First-principles data

Task: estimate the HSE06 result for rhombohedral BaF6V (space group R-3m, No. 166).
Answer: theoretical gap between filled and empty levels 3.251 eV and largest spin moment on one atom 0.837 μB

Task: estimate the PET-OMAD-S (machine-learned potential) result for Y4RuIr2 (space group R-3m).
Answer: lowest optical phonon at the zone centre (negative if imaginary) 74.52 cm⁻¹

Experiment gives KO4S (P-1) a = 5.115 Å (single crystal, single-crystal X-ray diffraction, on the paper's own axes).
Task: estimate the r2SCAN result for triclinic KO4S (space group P-1, No. 2).
Answer: lattice constant a 5.089 Å, lattice constant b 5.533 Å and lattice constant c 7.043 Å

Q: What does HISS give for an isolated sheet of monoclinic S3TeW2 (space group Cm, No. 8) (2-layer stack) (remark: doubtful)?
A: The ionization potential is 6.36 eV.

Q: What does PBEsol give for the (1 0 1) surface of tetragonal AgZr5 (space group P4/mmm, No. 123) (d_slab = 9.2 Å)?
A: The work function is 3.52 eV.

Q: What does r2SCAN give for the (1 1 0) surface of tetragonal K2NiO2 (space group I4/mmm, No. 139) (d_slab = 11.1 Å)?
A: The theoretical band gap is 1.73 eV.

Q: What does PBEsol give for the (1 1 0) surface of cubic barium calcium tungstate (space group Fm-3m, No. 225) (d_slab = 5.9 Å)?
A: The ionization potential is 4.96 eV.

Task: estimate the PBEsol result for V_{Se}^× (next to 2 Hf and 1 Zr) in monoclinic HfSe3TeZr (space group C2/m, No. 12) (36-atom supercell, elemental reference states) (remark: doubtful: it includes the strain energy of another functional's geometry).
Answer: formation energy 2.82 eV

Task: estimate the HSE12s+SOC result for hexagonal AlNTaTi (space group P-6m2, No. 187).
Answer: density of states within about 0.2 eV of the Fermi level 0.315 states/eV per atom

Task: estimate the HSE06 result for the (010) surface of Sr2CeO4 (space group Pbam) (10.3 Å film).
Answer: ionization potential 5.08 eV

Task: estimate the rMS-RPBEl result for rhombohedral Pd3Se4 (space group R-3m, No. 166).
Answer: density of states within about 0.4 eV of the Fermi level 0.373 states/eV per atom

Q: What does r2SCAN give for Rh_{Si} (next to 4 Hf and 4 Si) in monoclinic hafnium disilicide (space group C2/c, No. 15) (site fraction 1/20)?
A: The lattice constant a is 3.674 Å, the lattice constant b is 14.50 Å, the lattice constant c is 3.648 Å, the mean distance from the doped site to its 8 nearest neighbours is 2.675 Å and the change in volume per atom is 0.053 %.